Calculated properties

We ran HSE06 on Al<sub>Si</sub> (5-fold site) in Y<sub>2</sub>NbIr<sub>4</sub>Si<sub>3</sub> (space group P-4m2) (1 in 12) and found that its substitutional energy is 0.67 eV. We ran PET-OMat-S+D3(BJ) (machine-learned potential) on the (100) surface of GaAl4N5 (space group I-4) (7.0 Å film) and found that its γ<sub>surf</sub> is 4.32 J/m^2. When the KTlCl<sub>2</sub>(110) surface (space group Fm-3m) (5.3 Å film) is calculated with WC (remark: doubtful: it includes the strain energy of another functional's geometry), the γ<sub>surf</sub> is 0.22 J/m^2. When an isolated sheet of BSe (space group R-3m) (4 layers) is calculated with PET-OMAD-S+D3(BJ) (machine-learned potential), the energy of cleavage is 0.55 J/m^2. When Fe<sub>Mn</sub> (site 1 of 2) in Cs<sub>2</sub>Mn<sub>3</sub>Se<sub>4</sub> (space group Ibam) (1 in 12) is calculated with PBEsol (remark: not the ground state; doubtful: it relaxed to a cell whose proportions differ from the given one's by over 8%), the substitutional energy is 0.68 eV. When Pt<sub>Cu</sub><sup>×</sup> (site 1 of 3) in PtPd<sub>4</sub>Cu<sub>3</sub> (space group Pmma) (32-atom cell, from the pure elements) is calculated with r²SCAN, the energy of formation is 0.11 eV. We ran vdW-DF2 on the Gd<sub>2</sub>CoAl<sub>4</sub>Ge<sub>2</sub>(101) surface (space group I4/mmm) (8.0 Å film) and found that its E<sub>vac</sub> − E<sub>F</sub> is 4.10 eV. We ran PBEsol on In<sub>Ga</sub> (8-fold site) in Y<sub>3</sub>Ir<sub>2</sub>Ga<sub>9</sub> (space group C2/m) (1 in 18) and found that its DOS within ~0.4 eV of E<sub>F</sub> is 0.287 states/eV per atom. We ran HSE06 on a (11-20)-oriented slab of Rh<sub>2</sub>CoAl (about 8 Å thick, with Pt for the outermost Al) (remark: doubtful) and found that its E<sub>vac</sub> − E<sub>F</sub> is 4.51 eV. When Zr<sub>Hf</sub> (site 2 of 3) in Hf<sub>6</sub>C<sub>5</sub> (space group R-3m) (1 in 18) is calculated with HSE06, the DOS within ~0.4 eV of E<sub>F</sub> is 0.359 states/eV per atom. When Ge substituting for Al in MnAlF5 (space group Cmcm) (1 in 6) is calculated with r²SCAN+rVV10, the maximum atom-resolved spin moment is 4.363 Bohr magnetons. When Ba4ZnCdAs2Sb2 (space group Cm) is calculated with PBEsol+D3(BJ), the formation energy per atom is -0.89 eV/atom. We ran LAK on a sheet of SrBi2O4 (space group R-3m) (1 layer) and found that its EA is 1.31 eV. When Ti<sub>Sn</sub><sup>×</sup> (site 1 of 2) in TiSn<sub>2</sub>PtSe<sub>8</sub> (space group P1) (24-atom cell, from the pure elements) is calculated with rVV10, the energy of formation is -1.56 eV. We ran PBEsol on Pt<sub>3</sub>Te<sub>2</sub> (space group R32) (remark: without LO-TO splitting) and found that its highest phonon wavenumber at q = 0 (without LO–TO splitting) is 187 cm-1. We ran rev-vdW-DF2 on MoReS<sub>4</sub> (space group Pc) and found that its DOS within ~0.4 eV of E<sub>F</sub> is 0.478 states/eV per atom. When Ag<sub>Al</sub> in Ti<sub>2</sub>AlN MAX phase (25% Ag) is calculated with r²SCAN, the unit cell dimension a is 2.981 angstrom, the unit cell dimension c is 13.70 angstrom, the mean dopant–neighbour distance over the 12 closest atoms is 2.947 angstrom and the relative variation of the volume per atom is 0.855 %. We ran LDA+U on Rb<sub>4</sub>K<sub>2</sub>Fe<sub>2</sub>O<sub>5</sub> (space group Cm) and found that its maximum atom-resolved spin moment is 3.554 Bohr magnetons. We ran PBEsol on Co<sub>3</sub>Se<sub>4</sub> (space group I4<sub>1</sub>/amd) and found that its DOS within ~0.4 eV of E<sub>F</sub> is 0.676 states/eV per atom. When MgSO<sub>4</sub> (space group I-4) is calculated with PBEsol, the volume per atom is 17.3 Å³ per atom. As measured, MgSO4 (Pnma) has a volume of 11.30 Å³/atom (4 K, diffraction). We ran LAK on Sc3In2Al (space group P4/mmm) and found that its DOS within ~0.4 eV of E<sub>F</sub> is 0.723 states/eV per atom. When Bi<sub>Sn</sub> (next to 4 S and 2 Te) in a sheet of Sn<sub>2</sub>S<sub>3</sub>Te (1 in 12) is calculated with r²SCAN (remark: doubtful), the total spin moment m<sub>s</sub> of the cell is 0.500 Bohr magnetons and the maximum atom-resolved spin moment is 0.081 Bohr magnetons. When Lu<sub>2</sub>ScCuO<sub>6</sub> (space group P-1) is calculated with MACE-MPA-0+D3(BJ) (machine-learned potential), the volume per atom is 11.7 Å³ per atom. We ran PBEsol on O<sub>N</sub> in Ta<sub>2</sub>CN (space group Cmc2<sub>1</sub>) (1 in 8) and found that its substitutional energy is -1.67 eV. We ran HSE06 on the Nb<sub>3</sub>Ru(110) surface (space group Cmcm) (10.4 Å film) and found that its calculated band gap E<sub>g</sub> is 0.00 eV. When Fe2Co2Pd4AsP3 (space group Fmm2) is calculated with MACE-MPA-0 (machine-learned potential), the VRH shear modulus G is 60.44 GPa, the VRH Young's modulus is 162.6 GPa, the max. Γ phonon freq. (computed cell) is 365.4 cm-1, the ΔH<sub>mix</sub> relative to FeCoPd<sub>2</sub>P<sub>2</sub> (P-4m2) and FeCoPd<sub>2</sub>As<sub>2</sub> (P-4m2) is 3.485 meV per atom, the Poisson's ratio (Hill) is 0.345 and the speed of sound (longitudinal, polycrystalline) is 5.394 km s⁻¹. We ran SG4 on BaSr15 (space group P4/mmm) and found that its DOS within ~0.4 eV of E<sub>F</sub> is 1.393 states/eV per atom. We ran r²SCAN+D3(BJ) on Ta2ZnBrCl5 (space group Cm) and found that its ΔH<sub>mix</sub> relative to Ta<sub>2</sub>ZnBr<sub>6</sub> (C2/m) and Ta<sub>2</sub>ZnCl<sub>6</sub> (C2/m) is 6.046 meV per atom. When a neutral O interstitial in CsBiNb2O7 (space group Pmc21) (44-atom cell, from the pure elements) is calculated with LDA (remark: doubtful: it includes the strain energy of another functional's geometry), the energy of formation is -0.08 eV. We ran PBEsol on Co3IrAl3Ga (space group Pmmm) and found that its ΔH<sub>mix</sub> relative to Co<sub>3</sub>IrAl<sub>4</sub> (Pmmm) and Co<sub>3</sub>IrGa<sub>4</sub> (Pmmm) is -17.48 meV per atom, its Poisson's ratio (Hill) is 0.274, its speed of sound (longitudinal, polycrystalline) is 6.250 km s⁻¹, its polycrystalline shear wave velocity is 3.489 km s⁻¹ and its Debye temperature from elastic wave velocities is 506.4 K. We ran HSE06 on SnSi<sub>10</sub>C (space group Pm) and found that its calculated HOMO-LUMO energy gap ΔE<sub>HL</sub> is 0.030 eV. When HfZrMo (space group I4mm) is calculated with HSE06 (remark: doubtful: it includes the strain energy of another functional's geometry), the formation energy per atom is 0.06 eV/atom.